crystal; symmetry; system; lab value; method; remark; result
AlCa2Sr; P4mm, tetragonal; -; -; DFT-HSE06; -; cell volume per atom 37.0 Å³ per atom
rhombohedral V2O3; -; ε_biax = -1% in the (11-20) plane; unstrained V2O3 (corundum, R-3c): a = 4.954 Å (X-ray diffraction), density 4.87 g/cm³ (given as specific gravity); DFT-PBEsol; -; "lattice parameter a 4.751 angstrom; lattice parameter c 14.09 angstrom; mass per unit volume 5.369 g/cm3; average nearest-neighbor distance 1.936 angstrom; d_min(O–first shell) 1.935 angstrom; maximum distance from O to its first-shell neighbors 2.010 angstrom"
NbW2Mo; F-43m; -; -; DFT-HSE06; -; "average vF 9.187 10⁵ m/s; Voigt–Reuss–Hill shear modulus 128.6 GPa; VRH Young's modulus 334.7 GPa; elastic stiffness coefficient c11 512.5 GPa; elastic stiffness coefficient c12 165.9 GPa; elastic stiffness coefficient c44 105.1 GPa"
antiperovskite AlTi3C; -; -; -; SCAN+rVV10; -; DOS within ~0.4 eV of EF 0.639 states/eV per atom
CoCu3; Pm-3m, cubic; -; -; DFT-r2SCAN; -; "DOS within ~0.4 eV of EF 0.480 states/eV per atom; spin polarisation in the vicinity of the Fermi level -41.83 %; ω_max(Γ) of the simulation cell 269.4 cm⁻¹; maximum site-projected spin moment 1.797 Bohr magnetons"
WV2Ge2Si4; C222, orthorhombic; -; -; DFT (LDA); -; heat of formation -0.37 eV/atom
Sn3Si5GeC3; Cm, monoclinic; ε_biax = +1.5% in the (001) plane; -; DFT-r2SCAN; -; "maximum distance from C to its first-shell neighbors 2.278 angstrom; (001) out-of-plane strain -0.487 %"
Al2Ni3Ta; P4/mmm, tetragonal; using the TaIr3Al2 cell parameters; -; DFT-PBEsol; -; "ρab (phonon-limited, 300 K) 24.52 μΩ cm; 300 K lattice-scattering resistivity along c 31.37 μΩ cm; λe-ph 0.888; electron mean free path λ (300 K) 3.943 nm"
L10 NiPt; P4/mmm; -; -; PET-OMat-S (machine-learned potential); -; frequency of the lowest Γ-point optical mode (negative values denote imaginary frequencies) 173.1 cm⁻¹
LiAgK2TeSe; I212121, orthorhombic; -; -; PET-MAD-S 1.6 (machine-learned potential); -; "Voigt–Reuss–Hill shear modulus 13.50 GPa; VRH Young's modulus 34.27 GPa; VRH Poisson's ratio 0.270; aggregate compressional wave velocity VP 3.294 km s⁻¹; transverse wave speed cT in a polycrystalline solid 1.850 km s⁻¹; Debye temperature ΘD from the average sound velocity 201.7 K"
Li3AsO4; I-42m, tetragonal; -; Li3AsO4 (Pmn21): formation enthalpy -1702 kJ/mol (298 K, Barin's thermochemical tables); DFT-r2SCAN; -; heat of formation -2.07 eV/atom
ordered ZrPtGe0.5Si0.5; R3m, rhombohedral; -; -; PET-OMat-S (machine-learned potential); without LO-TO splitting; maximum zone-center phonon frequency (no LO-TO splitting) 280 cm⁻¹
GaIn2Sb2As; P3m1, trigonal; -; -; DFT-r2SCAN; -; heat of formation -0.27 eV/atom
ZnZrSc2; P4mm, tetragonal; -; -; DFT-PBEsol; -; electron-phonon resistivity at 300 K 96.9 μΩ cm
SrBaPCl; R3m, rhombohedral; -; -; DFT-PBEsol; -; "Voigt–Reuss–Hill shear modulus 18.37 GPa; VRH Young's modulus 46.30 GPa; elastic stiffness coefficient c11 62.88 GPa; elastic stiffness coefficient c12 20.81 GPa; elastic stiffness coefficient c13 21.28 GPa"
ordered Mg0.5Zn0.5S; I-42d, tetragonal; -; -; DFT-PBEsol; -; static εr 7.8
Sn2O3; P21/c, monoclinic; using the Pb2O3 cell parameters; -; DFT-HSE06; -; computed bandgap 1.92 eV
ordered Ge0.5Sn0.5O2; P2/c, monoclinic; -; -; DFT-r2SCAN; -; ⟨d⟩ from the Sn site to its 6 NNs 2.071 angstrom
ordered In0.5Ga0.5Se; P-1, triclinic; -; -; DFT-r2SCAN; -; "orientationally averaged effective hole mass (harmonic average) 0.362 m0; Voigt–Reuss–Hill shear modulus 11.08 GPa; VRH Young's modulus 27.47 GPa; ω_max(Γ) of the simulation cell 281.4 cm⁻¹; VRH Poisson's ratio 0.240; aggregate compressional wave velocity VP 2.517 km s⁻¹"
Mo5Ta3; Im-3m, cubic; -; -; DFT-PBEsol; -; heat of formation -0.16 eV/atom
MoNb4Ta; Cmmm, orthorhombic; -; -; DFT-PBEsol; -; "aggregate compressional wave velocity VP 4.859 km s⁻¹; transverse wave speed cT in a polycrystalline solid 1.863 km s⁻¹; Debye temperature ΘD from the average sound velocity 244.1 K"
GaSc3YN5; R3m, rhombohedral; -; -; DFT-PBEsol; -; heat of formation -1.59 eV/atom
BeZn3S4; Amm2; -; -; DFT (LDA); doubtful: it includes the strain energy of another functional's geometry; heat of formation -0.93 eV/atom
SnPb2CdTe4; P2/m, monoclinic; -; -; DFT-r2SCAN; -; frequency of the lowest Γ-point optical mode (negative values denote imaginary frequencies) 18.13 cm⁻¹